Calculated properties

r2SCAN run on ordered Sc₀.₅In₀.₅YN₂ in C2/m, no. 12 finished: atomic volume = 13 Å^3/atom
r2SCAN run on ordered InPSTe₂.₅Se₀.₅ in P1, no. 1, uniaxial strain ε = +0.5% along [010] (remark: without LO-TO splitting) finished: ω_max(Γ) = 518 cm⁻¹
PET-MAD-S 1.6 (machine-learned potential) run on ordered Lu₂Te₀.₅S₂.₅ in Pm, no. 6 finished: transverse sound velocity v_t of the polycrystalline aggregate = 2.057 km/s, θ_D^el = 232.5 K
SOGGA run on TiSe2 in I41/amd finished: calculated energy gap = 0.0 eV; vs observed: TiSe2 (P-3m1): band gap = 0.07 eV
PBEsol run on IrRu₃ intermetallic in P6₃/mmc, no. 194 finished: elastic constant C33 = 744.4 GPa, elastic constant C44 = 187.3 GPa, highest zone-center phonon frequency of the computed cell = 258.1 cm⁻¹, alloy formation energy referenced to the P63/mmc phases of ruthenium and iridium = -77.53 meV atom⁻¹, Poisson's ratio (Hill) = 0.253, longitudinal sound velocity v_l (polycrystalline) = 6.532 km/s
r2SCAN run on CuAl₅ intermetallic in P2/m, no. 10 finished: avg. NN distance at the Cu site (12 neighbors) = 2.749 Å
HSE06 run on Sr6Mg3Zn2Cu in Cmmm finished: calculated energy gap = 0.0 eV
PBEsol+SOC run on MoNbAl₆ intermetallic in C2/m, no. 12 finished: D(E) averaged from about 0.2 eV below to about 0.2 eV above E_F = 0.283 states/eV per atom, highest spin magnetic moment among all atomic sites = 0.399 μ_B, largest absolute orbital contribution to an atom's magnetic moment = 0.000 μ_B
AM05 run on cesium lead indium chloride CsPbInCl₆ in P312, no. 149 finished: atomic volume = 38 Å^3/atom
r²SCAN-L run on MgY₂In intermetallic in Fm3̄m, no. 225 finished: D(E) averaged from about 0.2 eV below to about 0.2 eV above E_F = 0.689 states/eV per atom, avg. Fermi velocity v_F = 3.100 10⁵ m/s
DD-r²SCANH run on ordered InSe₀.₇₅S₀.₂₅ in R3m, no. 160, under biaxial strain of +1% in the (0001) plane finished: calculated energy gap = 1.4 eV
PBEsol run on ordered Ge₀.₅Si₀.₅SSe in C2, no. 5 finished: heat of formation = -0.4 eV/atom
MACE-MPA-0 (machine-learned potential) run on GeSi2 in P-3m1, +0.5% biaxial strain in the (0001) plane finished: strain-induced change in total energy = 0.592 meV atom⁻¹, average in-plane stress (tensile positive) = 0.887 GPa
r2SCAN run on Mg₂RhAlIn₂ intermetallic in C2/m, no. 12 finished: D(E) averaged from about 0.4 eV below to about 0.4 eV above E_F = 0.343 states/eV per atom, highest zone-center phonon frequency of the computed cell = 356.0 cm⁻¹
r2SCAN run on GeS2 in I-42d, +2.4% uniaxial strain along [110] finished: atomic volume = 24 Å^3/atom; vs observed: unstrained GeS2 (I-42d): volume = 22.88 Å³/atom (diffraction)
LDA run on LiAu₂ZnAl intermetallic in P3m1, no. 156 finished: atomic volume = 16 Å^3/atom
HSE06 run on ordered Mo₀.₇₅W₀.₂₅C in Cm, no. 8 finished: D(E) averaged from about 0.4 eV below to about 0.4 eV above E_F = 0.380 states/eV per atom, Hill-averaged shear modulus G_H = 93.05 GPa, Hill Young's modulus E_H = 242.7 GPa, highest zone-center phonon frequency of the computed cell = 672.6 cm⁻¹, mixing enthalpy with respect to Cmcm WC and Cmcm MoC = -3.543 meV atom⁻¹, Poisson's ratio (Hill) = 0.304
PBEsol run on NbIrNiAl intermetallic in F4̄3m, no. 216 finished: D(E) averaged from about 0.2 eV below to about 0.2 eV above E_F = 1.107 states/eV per atom, avg. Fermi velocity v_F = 2.122 10⁵ m/s
LDA run on LaNiIn₃ intermetallic in I4̄m2, no. 119 finished: lowest ω_opt(Γ) (< 0 if imaginary) = -34.83 cm⁻¹
r2SCAN run on cotunnite HfO2 in Pnma finished: lowest ω_opt(Γ) (< 0 if imaginary) = 83.10 cm⁻¹
PBEsol run on Cd4HgSTe4 in R3m finished: atomic volume = 32 Å^3/atom
PET-OMat-S+D3(BJ) (machine-learned potential) run on K2ZrH6 in P-62m finished: lowest ω_opt(Γ) (< 0 if imaginary) = 103.4 cm⁻¹
r²SCAN+rVV10 run on RuN2 in Pnnm finished: atomic volume = 9 Å^3/atom
SevenNet-l3i5 (machine-learned potential) run on YNiAuZn intermetallic in R3m, no. 160 finished: elastic constant C44 = 35.99 GPa, Poisson's ratio (Hill) = 0.356, longitudinal sound velocity v_l (polycrystalline) = 3.787 km/s, transverse sound velocity v_t of the polycrystalline aggregate = 1.792 km/s, θ_D^el = 226.4 K
r2SCAN run on monoclinic Cu₂S₃Sn, uniaxial strain ε = +0.5% along [001] (remark: without LO-TO splitting) finished: ω_max(Γ) = 354 cm⁻¹
r2SCAN run on ordered Ga₀.₂Al₀.₈P in I4̄m2, no. 119, lattice parameters set to GaAl₄As₅ values finished: lowest ω_opt(Γ) (< 0 if imaginary) = 91.85 cm⁻¹, mean high-frequency relative permittivity = 8.021, n_∞ (orientational average) = 2.832, n_e − n_o = -0.009
PBEsol run on AuInSn intermetallic in Pmn2₁, no. 31 finished: incompressibility = 66 GPa
MACE-MPA-0+D3(BJ) (machine-learned potential) run on Mg3HfTi2Ir3Ga3 in Imm2 finished: atomic volume = 15 Å^3/atom
HSE06 run on open-framework Si (Si24), uniaxial strain ε = +1.6% along [010] finished: calculated energy gap = 1.1 eV; vs observed: unstrained Si (Si24, Cmcm): band gap = 1.35 eV (quasi-direct)
BEEF-vdW run on AsCd₄P₂Rb in R3̄m, no. 166, under biaxial strain of +0.5% in the (0001) plane finished: atomic volume = 28 Å^3/atom
r2SCAN run on cooperite (PtS), uniaxial strain ε = +2% along [100] finished: strain-induced change in total energy = 3.793 meV atom⁻¹, σ_uniaxial (tensile > 0) = 3.262 GPa
HSE03 run on calcium aluminum oxide Ca₃AlO in Pm3̄m, no. 221, uniaxial strain ε = -1% along [110] (remark: doubtful: the k-mesh, or the interpolation on it, may be too coarse; without LO-TO splitting) finished: ω_max(Γ) = 288 cm⁻¹